Calculated properties

lead(II) selenide, atomically thin sheet, +1% biaxial strain in its plane / DFT (PBEsol) / mean electron effective mass: 0.12 m_e
cubic lead(II) chloride in Fm-3m, #225, -1.5% uniaxial strain along [110] / GW (G0W0@PBEsol) / calculated band gap: 4.47 eV; vs experimental value: unstrained PbCl2 (orthorhombic, Pnma): band gap = 4.86 eV (5 K, from n=1 and n=2 excitons, assumed hydrogenic, exciton series)
tetragonal Hf₂Au in I4/mmm, #139, on the lattice of Hf2Cu / SevenNet-l3i5 (machine-learned potential) (remark: without LO-TO splitting) / highest zone-center phonon frequency: 185 cm-1
tetragonal Mg₆CuMnO₈ in P4/mmm, #123 / r2SCAN meta-GGA / largest spin moment on one atom: 4.260 μB
tetragonal BaCoSnTe₄ in I-4, #82 / DFT (PBE) / net magnetic moment: 0.43 μB/atom
δ-tungsten mononitride in P-6m2, #187, +1% uniaxial strain along [1-100], other dimensions held / r2SCAN meta-GGA / density of states within about 0.2 eV of the Fermi level: 0.499 states/eV per atom / mean Fermi velocity: 7.219 10⁵ m/s / energy relative to the unstrained cell: 1.998 meV/atom / uniaxial stress, positive in tension: 6.561 GPa
hexagonal Fe₂CoPt in P-6m2, #187 / EAM (force field) / volume: 11.9 Å³/atom
trigonal SnGe₂Te₃ in P3m1, #156 / DFT (PBE) / volume: 29.7 Å³/atom
NbFeSb in F-43m, +2.25% shear strain between [001] and [110] / DFT (PBEsol) / energy relative to the unstrained cell: 1.974 meV/atom / shear stress: 1.643 GPa
Co2NI in P3m1 / DFT (PBE) (remark: doubtful) / formation energy: 0.40 eV/atom
B4N3As in Amm2 / SevenNet-0 (machine-learned potential) (remark: doubtful: it includes the strain energy of another functional's geometry) / formation energy: -0.27 eV/atom
monoclinic indium monosulfide in C2/m, #12, +2% biaxial strain in the (010) plane / DFT-LDA (remark: without LO-TO splitting) / highest zone-center phonon frequency: 286 cm-1; vs experimental value: unstrained InS (Pnnm): highest zone-centre phonon = 317.6 cm⁻¹ (single crystal, 300 K, Raman scattering)
monoclinic Cd₂CuGeO₄ in Cm, #8 / DFT-LDA / density of states within about 0.2 eV of the Fermi level: 0.314 states/eV per atom
VMoAs2 in P3m1 / LAK / density of states within about 0.2 eV of the Fermi level: 0.601 states/eV per atom
WSeTe, sheet / PET-OMAD-S (machine-learned potential) / mean in-plane Young's modulus of the sheet: 104.6 N/m
orthorhombic Ag₃CuAu₈ in C222, #21 / RPBE (remark: doubtful) / density of states within about 0.4 eV of the Fermi level: 0.289 states/eV per atom
monoclinic Ti₃GeO₈ in Pm, #6, -2% uniaxial strain along [010] / DFT (PBEsol) (remark: doubtful) / hole mass (harmonic mean over directions): 3.471 m_e
cubic Mg₄HfSiO₈ in F-43m, #216 / DFT (PBEsol) / density: 4.891 g/cm³ / mean distance to the nearest neighbour: 1.870 Å / lattice constant a: 8.370 Å / mean distance from the Hf site to its 4 nearest neighbours: 1.931 Å
cubic silicon nitride in Fd-3m, #227, on the lattice of Ge3N4 / DFT (PBEsol) / calculated smallest direct gap: 2.688 eV; vs experimental value: unstrained Si3N4 (cubic spinel, Fd-3m): band gap = 4.8 eV (powder, soft X-ray absorption and emission spectroscopy)
wurtzite aluminum nitride / SCAN / formation energy: -1.71 eV/atom; vs experimental value: formation enthalpy = -1.648 eV/atom (298.15 K)
monoclinic Li₆LaYSb₄ in P2/m, #10, on the lattice of Li6LaYBi4 / DFT (PBE) (remark: doubtful: the gap is so narrow that the bands may be crossed or inverted) / calculated band gap: 0.09 eV
orthorhombic Ba₂SrTi₃O₉ in Amm2, #38, -1.5% uniaxial strain along [100] / r2SCAN meta-GGA / longest distance from Sr to its first shell of neighbours: 3.011 Å / mean transverse strain: 0.618 %
W2SSe3 in P3m1, -3.6% biaxial strain in the (0001) plane, other dimensions held / GFN1-xTB (tight binding) / hole mass (harmonic mean over directions): 0.893 m_e / energy relative to the unstrained cell: 34.43 meV/atom / mean in-plane stress, positive in tension: -9.035 GPa
RuCo3GeSi3 in R3 / r2SCAN meta-GGA (remark: doubtful: it includes the strain energy of another functional's geometry) / formation energy: -0.39 eV/atom
tetragonal sodium bismuth sulfide in P4/mmm, #123 / r2SCAN meta-GGA / lattice constant a: 4.062 Å / lattice constant c: 5.523 Å / density: 5.396 g/cm³ / mean distance to the nearest neighbour: 2.761 Å
Mg3NiSi4O12 in C2 / PBE+U / lattice constant a: 10.16 Å / lattice constant b: 8.820 Å / lattice constant c: 5.362 Å / β of the conventional cell: 112.7 °
cubic strontium molybdate(IV) / DFT (PBEsol) / volume: 12.4 Å³/atom
fcc zirconium / DFT (PBEsol) / density of states within about 0.2 eV of the Fermi level: 1.431 states/eV per atom / mean Fermi velocity: 5.072 10⁵ m/s / Drude plasma energy (mean over directions): 6.880 eV / resistivity times mean free path, ρλ (mean over directions): 5.684 10⁻¹⁶ Ω m²
hexagonal B₄N₃P in P-6m2, #187 / rev-vdW-DF2 / elastic constant C33: 33.38 GPa / elastic constant C44: 4.09 GPa / Poisson's ratio (Hill average): 0.263
monoclinic K₂Sn₂Se₅ in C2/c, #15 / r2SCAN meta-GGA / mean electron effective mass: 0.25 m_e
trigonal In₃NPAs in P3m1, #156, +4.5% biaxial strain in the (0001) plane / DFT (PBE) / strain normal to the (0001) plane: -2.656 %
rhombohedral MoCo in R-3m, #166, +1.5% biaxial strain in the (0001) plane / PET-OMat-S (machine-learned potential) / energy relative to the unstrained cell: 7.305 meV/atom / mean in-plane stress, positive in tension: 5.693 GPa